DFT results

Within PET-MAD-S 1.6 (machine-learned potential), tetragonal MgZrHg (P4/nmm, tetragonal) (remark: doubtful: it relaxed to a cell whose proportions differ from the given one's by over 8%) is found to have a softest optical mode frequency at q = 0 (negative if unstable) of 52.95 cm-1.
Within MACE-MPA-0 (machine-learned potential), tetragonal ZnRuPd6 (P4/mmm, tetragonal) is found to have a C44 of 88.59 GPa, a ν_H of 0.326, an aggregate compressional wave velocity V_P of 4.722 km s⁻¹, a polycrystalline transverse sound velocity of 2.401 km s⁻¹ and a Θ_D (elastic) of 324.5 K.
orthorhombic MnFe4PdPt2 (Pmmm, orthorhombic) was studied in OFR2 (remark: doubtful: it includes the strain energy of another functional's geometry), where its E_f equals -0.08 eV/atom.
Within GGA-PBEsol, PbSb2O6-type SrSb2O6 is found to have a volume per atom of 14.6 Å^3/atom. Measurements on SrSb2O6 (P-31m) find a volume of 14.35 Å³/atom (294 K, diffraction).